First-principles data

At the RPBE level, monoclinic Y2Mo4O15 (P2_1/c) shows a volume per atom of 17.9 Å3/atom. Measurements on Y2Mo4O15 (P21/c) find a volume of 15.79 Å³/atom (293 K, diffraction).